Simulation summary

formula & symmetry & system & functional & remark & result & experimental value \\
\hline
GeTa3 & Pm-3n, #223 & in the V3Ge lattice & PBE & - & calculated band gap 0.0 eV & unstrained GeTa3 (phase not stated): band gap = 0 eV (a metal, no gap) \\
YAlO3 & R32 & - & PBE & doubtful & harmonic average of the effective mass of holes over crystal directions 1.721 m_e & - \\
CoNiSi2 & P4/mmm, #123 & -3.6% (100) biaxial strain & PBEsol & - & electronic DOS in a window of about ±0.2 eV centered on the Fermi energy 0.577 states/eV per atom; E_strain 8.689 meV per atom; half-trace of the in-plane stress tensor (compression negative) -2.317 GPa & - \\
GeLaO8SiTa & I-4m2, #119 & +1.5% (100) biaxial strain & PBE & doubtful & harmonic average of the effective mass of holes over crystal directions 0.978 m_e & - \\
Fe3Pb & Fm-3m & - & MACE-MPA-0 (machine-learned potential) & - & volume per atom 15 A^3/atom & - \\
NTi & Fm-3m, #225 & in the ZrN lattice & LDA & - & electronic DOS in a window of about ±0.2 eV centered on the Fermi energy 0.570 states/eV per atom; Fermi velocity averaged over the Fermi surface 5.560 10⁵ m/s & - \\
Ru2TaTi & P4/mmm, #123 & - & PBEsol & - & a-axis length 3.073 Å; c-axis lattice parameter 6.255 Å; theoretical density 12.12 g/cm3; mean nearest-neighbor separation 2.660 Å; shortest Ti–neighbor distance in the first coordination shell 2.643 Å; longest Ti–neighbour distance in the first coordination sphere 2.643 Å & - \\
AuLaO6Ti2 & P4/mmm, #123 & in the LaAgTi2O6 lattice & r2SCAN+D3(BJ) & - & calculated band gap 1.5 eV & - \\
ordered MgSn0.5Ge0.5O3 & R3, #146 & - & rigid-ion Morse (force field) & without LO-TO splitting & highest phonon wavenumber at q = 0 (without LO–TO splitting) 847 cm-1 & - \\
MoTe2 & - & sheet & HSE06@PBE & - & calculated band gap 1.7 eV & - \\
Ge4NiPd2Pt & Pm, #6 & -3% (100) biaxial strain & PBEsol & - & a-axis length 5.824 Å; b-axis lattice constant 3.471 Å; c-axis lattice parameter 5.897 Å; theoretical density 10.55 g/cm3; mean nearest-neighbor separation 2.432 Å; shortest Ni–neighbor distance in the first coordination shell 2.399 Å & - \\
Cd2Te3Zn & Cm, #8 & - & BLYP+D3 & - & lowest zone-centre optic mode frequency (negative when imaginary) 11.44 cm-1 & - \\
CGeSn2 & P3m1, #156 & - & PBEsol & - & theoretical density 6.160 g/cm3; mean nearest-neighbor separation 2.342 Å; a-axis length 3.905 Å; c-axis lattice parameter 13.15 Å; d_avg (Sn site to first-shell neighbours) 2.382 Å & - \\
Co4TiW & F-43m, #216 & - & SCAN & doubtful & volume per atom 12 A^3/atom & - \\
w-AlN & - & in the GaN lattice & PBE & - & mean nearest-neighbor separation 1.963 Å; average Al-site bond length (4 nearest neighbors) 1.969 Å & - \\
CoFePt2 & Fm-3m, #225 & - & PBEsol & not the ground state & electronic DOS in a window of about ±0.2 eV centered on the Fermi energy 1.451 states/eV per atom; Fermi velocity averaged over the Fermi surface 2.471 10⁵ m/s; spin polarisation near the Fermi level -82.13 %; second-order elastic constant C11 133.0 GPa; second-order elastic constant C12 278.2 GPa; second-order elastic constant C44 128.7 GPa & - \\
hcp Pt & - & - & PBE & doubtful & electronic DOS in a window of about ±0.2 eV centered on the Fermi energy 1.942 states/eV per atom & - \\
FeB-type SiTi & Pnma, #62 & - & LDA & - & volume per atom 14 A^3/atom & - \\
GeSi3 & R3m & at 4 GPa & PBE & without LO-TO splitting & highest phonon wavenumber at q = 0 (without LO–TO splitting) 506 cm-1 & Si0.75Ge0.25 (diamond-type random alloy, Fd-3m): highest zone-centre phonon = 502 cm⁻¹ (film, 300 K, Raman scattering) \\
γ-N4Si3 & - & - & PBE+D3(BJ) & doubtful: it includes the strain energy of another functional's geometry & ΔE relative to P63/m 73.95 meV per atom & - \\
NbO5Ta & P2/m, #10 & +1% (100) biaxial strain & PBEsol & - & volume per atom 12 A^3/atom & - \\
SrZrC4 & C2/m & - & PBE & - & N(EF) 0.280 states/eV per atom & - \\
rutile O2Rh & - & ε_[110] = +2.25%, uniaxial & PET-OMat-S (machine-learned potential) & - & volume per atom 11 A^3/atom & - \\
ordered In0.75Ga0.25P & R3m, #160 & (0001) in-plane biaxial strain of -2.4%, no out-of-plane cell relaxation & PBEsol & - & harmonic average of the effective mass of holes over crystal directions 0.163 m_e; E_strain 15.31 meV per atom; half-trace of the in-plane stress tensor (compression negative) -4.423 GPa & - \\
ordered Y3In0.5Ga0.5N4 & C2/m, #12 & ε_[010] = +0.8%, uniaxial & MACE-MPA-0 (machine-learned potential) & - & E_strain 0.479 meV per atom; uniaxial tensile stress (negative in compression) 1.379 GPa & - \\
AlAsGaN & Pmm2, #25 & - & r2SCAN+D3(BJ) & - & electronic DOS in a window of about ±0.2 eV centered on the Fermi energy 0.127 states/eV per atom & - \\
Ta3Te8V & P3m1, #156 & - & PBEsol & - & net magnetization 0.1 μB per atom & - \\
tetragonal F2Mg & - & under uniaxial strain of -4.5% in the [100] direction, other dimensions fixed & WC & - & calculated band gap 7.1 eV & unstrained F2Mg (P42/mnm): optical gap = 11.8 eV (single crystal, approximate one-photon absorption edge) \\
MnSb2Si & P3m1, #156 & (0001) in-plane biaxial strain of +3%, no out-of-plane cell relaxation & r2SCAN & - & electronic DOS in a window of about ±0.2 eV centered on the Fermi energy 0.359 states/eV per atom; Fermi velocity averaged over the Fermi surface 5.400 10⁵ m/s; spin polarisation near the Fermi level -20.51 %; maximum local spin moment 3.946 μ_B & - \\
Nb3ReS4Se4 & P3m1, #156 & - & GFN1-xTB (tight binding) & doubtful: it relaxed to a cell whose proportions differ from the given one's by over 8% & volume per atom 17 A^3/atom & - \\
gupeiite (Fe3Si) & - & - & PBE & - & volume per atom 11 A^3/atom & volume = 11.34 Å³/atom (diffraction) \\
CSi7 & R3, #146 & - & MACE-MPA-0 (machine-learned potential) & - & E_form 0.3 eV atom⁻¹ & - \\